DFT results

formula, space group, case, theory, result, lab value
barium hafnium sulfide (BaHfS3), No. 148, -, LDA, theoretical minimum direct band gap 2.488 eV, -
Be2F8Na2Sr, No. 166, -, HSE06, theoretical minimum direct band gap 9.355 eV, -
Ba2PbTe3, No. 164, ε_biax = -2% in the (0001) plane, PBEsol, theoretical minimum direct band gap 1.775 eV, -
Ba6SSe3Te2, C2/m, -2.4% biaxial strain in the (100) plane, CAM-B3LYP, theoretical minimum direct band gap 5.513 eV, -
Ag2GeMgSe4, No. 121, -, HSE06, theoretical minimum direct band gap 1.176 eV, -
C10H6F6N2O2, No. 2, -, rVV10, theoretical minimum direct band gap 2.977 eV, -
C2Cl4N3P, No. 63, under 1 GPa pressure, DD-RSH-CAM, theoretical minimum direct band gap 7.000 eV, -
sodium bisulfide (NaHS), No. 11, -, LDA, theoretical minimum direct band gap 3.171 eV, -
magnesium tin nitride (MgSnN2), No. 8, -, r²SCAN, theoretical minimum direct band gap 0.960 eV, "MgSnN2 (alloy, Fm-3m): band gap = 2.3 eV"
AlLa2O6Sc, No. 12, -, evGW@r2SCAN, theoretical minimum direct band gap 6.605 eV, -
HgCd3S4, R3m, -, HSE06, theoretical minimum direct band gap 1.527 eV, -
Mo3Se4Te2, No. 187, -, HSE06+D3(BJ), theoretical minimum direct band gap 1.027 eV, -
Ca2Ta2O7, Fd-3m, +1% biaxial strain in the (001) plane, r²SCAN, theoretical minimum direct band gap 2.669 eV, -
BrRhTe, No. 12, -, HSE06+D3(BJ), theoretical minimum direct band gap 1.484 eV, -
Al2BaO6Zr, No. 121, -, HSE06@PBE, theoretical minimum direct band gap 4.750 eV, -
K7Ag5Sb4O16, P2, -, r2SCANh, theoretical minimum direct band gap 2.518 eV, -
C2N4O4Te3, C2/c, +3% uniaxial strain along [100], HSEsol, theoretical minimum direct band gap 1.282 eV, -
ordered Hf0.5Zr0.5SnS4, No. 10, shear strain of +2.25% between the [100] and [010] directions, PBEsol0, theoretical minimum direct band gap 2.238 eV, -
Sr2YBiO2Te3, Cm, -, HSE12s, theoretical minimum direct band gap 2.554 eV, -
In3Al2Sb3As2, Cm, +2% biaxial strain in the (001) plane, HSE06, theoretical minimum direct band gap 0.719 eV; energy difference ΔE with respect to the unstrained lattice 7.445 meV atom⁻¹; mean in-plane normal stress in the tension-positive convention 1.843 GPa, -
thoreaulite (O6SnTa2), -, -4.5% biaxial (010) strain at constant perpendicular cell length, DD-RSH-CAM, theoretical minimum direct band gap 3.189 eV, -
PbGe4O9, C2, -, GW (G₀W₀@HSE06), theoretical minimum direct band gap 6.159 eV, -
C7H8N4Te, No. 4, -, HSE06+D3, theoretical minimum direct band gap 2.467 eV, -
Mg3Ga3Si2SbO14, P321, -, HSE06, theoretical minimum direct band gap 5.000 eV; direction-averaged hole mass mh (harmonic mean) 3.097 mₑ, -
ordered Ge0.5Si0.5O2, No. 43, uniaxial strain ε = +1.5% along [001], HSE06, theoretical minimum direct band gap 6.393 eV, -
C6H8N2O2, P21/c, +1% biaxial strain in the (010) plane, HSE06+D3, theoretical minimum direct band gap 3.380 eV; energy difference ΔE with respect to the unstrained lattice 0.110 meV atom⁻¹; mean in-plane normal stress in the tension-positive convention 0.328 GPa, -
Cl2O, No. 141, under 0.5 GPa pressure, rev-vdW-DF2, theoretical minimum direct band gap 0.902 eV, -
C10H14O4Pt, No. 2, ε_biax = +1% in the (001) plane, r2SCAN0, theoretical minimum direct band gap 4.627 eV, -
C8H6Br4, No. 2, -, r2SCAN+D4, theoretical minimum direct band gap 3.332 eV, -
Br6SbTl3, No. 225, -, HSE06@PBE, theoretical minimum direct band gap 1.289 eV, -
Cu2GeO4, No. 15, ε_biax = -1% in the (110) plane, HSE06, theoretical minimum direct band gap 3.877 eV; maximum atom-resolved spin moment 0.739 μB, "unstrained Cu2GeO4 (I41/amd): ordered moment = 0.89 μB (for Cu, 2 K, neutron powder diffraction)"
beta-CCuNS, No. 160, -3% biaxial (10-10) strain at constant perpendicular cell length, HSEsol, theoretical minimum direct band gap 3.252 eV, "CCuNS (rhombohedral beta-CCuNS, R3m): smallest direct gap = 3.84 eV (film, UV-vis absorption)"